With r2SCAN, we obtain for ordered In0.4Ga0.6Sb (space group Imm2) (remark: without LO-TO splitting) a maximum zone-center phonon frequency (no LO-TO splitting) of 215 cm-1.
Calculations on Cd3Hg2Zn3S8 (space group P3m1) (-2% biaxial strain in the (0001) plane) with r2SCAN (remark: without LO-TO splitting) yield a maximum zone-center phonon frequency (no LO-TO splitting) of 345 cm-1.
With PET-OMAD-S (machine-learned potential), we obtain for VZr2CN2 (space group Imm2) (remark: without LO-TO splitting) a maximum zone-center phonon frequency (no LO-TO splitting) of 650 cm-1.
With MACE-MPA-0 (machine-learned potential), we obtain for LiSb3O4Cl2 (space group Amm2) (+3% biaxial strain in the (100) plane, other dimensions held) (remark: without LO-TO splitting) a maximum zone-center phonon frequency (no LO-TO splitting) of 548 cm-1.
Calculations on AuInPd2 (space group P4/mmm) with rev-vdW-DF2 (remark: without LO-TO splitting) yield a maximum zone-center phonon frequency (no LO-TO splitting) of 180 cm-1.
Calculations on BeHgMg2S4 (space group R3m) with r2SCAN (remark: without LO-TO splitting) yield a maximum zone-center phonon frequency (no LO-TO splitting) of 629 cm-1.
Calculations on ordered Sc0.6In0.4N (space group Immm) with PBEsol (remark: without LO-TO splitting) yield a maximum zone-center phonon frequency (no LO-TO splitting) of 603 cm-1.
Calculations on beta-CSi (ε_biax = +1% in the (111) plane) with GFN1-xTB (tight binding) (remark: without LO-TO splitting) yield a maximum zone-center phonon frequency (no LO-TO splitting) of 681 cm-1. Measurements on unstrained CSi (3C (zinc blende), F-43m) find a highest zone-centre phonon of 797.5 cm⁻¹ (292 K, FTIR reflectance).
With PBEsol, we obtain for GaKO2 (space group I-42d) (remark: without LO-TO splitting) a maximum zone-center phonon frequency (no LO-TO splitting) of 745 cm-1.
With PBEsol, we obtain for VB (space group Pnma) (remark: without LO-TO splitting) a maximum zone-center phonon frequency (no LO-TO splitting) of 801 cm-1.
With rVV10, we obtain for Cl6Rb2Zr (space group R-3) (remark: without LO-TO splitting) a maximum zone-center phonon frequency (no LO-TO splitting) of 322 cm-1.
Calculations on LiLu2O6Ru (space group P2_1/c) (-2.4% axial strain along [010] at fixed cross-section) with PET-OMat-S (machine-learned potential) (remark: without LO-TO splitting) yield a maximum zone-center phonon frequency (no LO-TO splitting) of 678 cm-1.
Calculations on CdPb4Se5 (space group R-3m) with LDA (remark: without LO-TO splitting) yield a maximum zone-center phonon frequency (no LO-TO splitting) of 155 cm-1.
With r²SCAN+rVV10, we obtain for Mo2NbSe2Te4 (space group P3m1) (under 4.5 GPa) (remark: without LO-TO splitting) a maximum zone-center phonon frequency (no LO-TO splitting) of 306 cm-1.
Calculations on Ta4Nb4MnFe (space group Cmmm) (+0.8% uniaxial strain along [010]) with MACE-MPA-0 (machine-learned potential) (remark: without LO-TO splitting) yield a maximum zone-center phonon frequency (no LO-TO splitting) of 245 cm-1.
Calculations on FeMnNbSn (space group F-43m) with HISS (remark: without LO-TO splitting) yield a maximum zone-center phonon frequency (no LO-TO splitting) of 310 cm-1.